{"compound": "Na2CoGaO4", "space_group": "R-3m", "method": "hybrid DFT (HSE06)", "formation energy [eV per atom]": -1.69}
{"compound": "YU2O6", "space_group": "Immm", "method": "DFT (r2SCAN)", "formation energy [eV per atom]": -3.75}
{"compound": "ScInS3", "space_group": "I41/amd", "method": "r2SCANh", "formation energy [eV per atom]": -1.49}
{"compound": "Cu3ScO6", "space_group": "Cmmm", "method": "r2SCAN+U", "formation energy [eV per atom]": -1.35}
{"compound": "La5Sb3", "space_group": "P63/mcm", "method": "DFT (r2SCAN)", "formation energy [eV per atom]": -1.18, "expt.": "formation enthalpy = -1.106 eV/atom (300 K, direct-reaction isoperibol calorimetry)"}
{"compound": "Mg2Al2SiO5(OH)4", "space_group": "P21", "method": "r2SCAN+rVV10", "formation energy [eV per atom]": -2.55}
{"compound": "Tc2Ge", "space_group": "I4/mmm", "method": "DFT (r2SCAN)", "formation energy [eV per atom]": -0.11}
{"compound": "Fe2Co2Al", "space_group": "R-3m", "method": "DFT (r2SCAN)", "formation energy [eV per atom]": -0.30}
{"compound": "CaPdZn", "space_group": "Pnma", "method": "DFT (r2SCAN)", "formation energy [eV per atom]": -0.64}
{"compound": "Rb2K2OI2", "space_group": "I4/mmm", "method": "r2SCAN+rVV10", "formation energy [eV per atom]": -1.53}
{"compound": "Mg2CdTe3", "space_group": "Cc", "method": "r2SCAN+rVV10", "formation energy [eV per atom]": -0.86}
{"compound": "Pr3CoO6", "space_group": "Cmc21", "method": "r2SCAN+U", "formation energy [eV per atom]": -3.05}
{"compound": "NiInO3", "space_group": "Pnma", "method": "hybrid DFT (HSE06)", "formation energy [eV per atom]": -1.27}
{"compound": "K4CdP2", "space_group": "R-3m", "method": "DFT (r2SCAN)", "formation energy [eV per atom]": -0.47}
{"compound": "LaPd5Sb", "space_group": "P4/mmm", "method": "r2SCAN+rVV10", "formation energy [eV per atom]": -0.63}
{"compound": "KVN2", "space_group": "Fd-3m", "method": "DFT (r2SCAN)", "formation energy [eV per atom]": -0.91}